Calculated properties

[AM05] zircon-type lutetium orthovanadate (I4_1/amd, #141): computed energy band gap = 2.83 eV [experiment: band gap = 3.8 eV (single crystal)]
[r²SCAN+D3(BJ)-ATM] LaHfSbO6 (P312, #149): average volume per atom = 14.3 Å³ per atom
[GGA-PBEsol] SrMnGe (P4/nmm, #129): average volume per atom = 23.7 Å³ per atom [experiment: volume = 24.24 Å³/atom (diffraction)]
[LDA] InAlPAs (P3m1, #156), -3% uniaxial strain parallel to [1-100]: computed energy band gap = 0.91 eV
[r²SCAN] LiCNS (R3m): CBM effective mass = 1.23 m0
[r²SCAN] Rb2NaAlH6 (Fm-3m): CBM effective mass = 0.40 m0
[r²SCAN] BaAl2SiSe6 (P1, #1), +1.2% biaxial strain parallel to (010): frequency of the lowest Γ-point optical mode (negative values denote imaginary frequencies) = 43.79 cm-1
[HSE] In3Ga2P3As2 (Imm2), -1% biaxial strain in the (001) plane: computed smallest valence-to-conduction band gap at the same k-point = 1.179 eV, E(ε) − E(0) = 1.663 meV atom⁻¹, average in-plane stress (tensile positive) = -1.098 GPa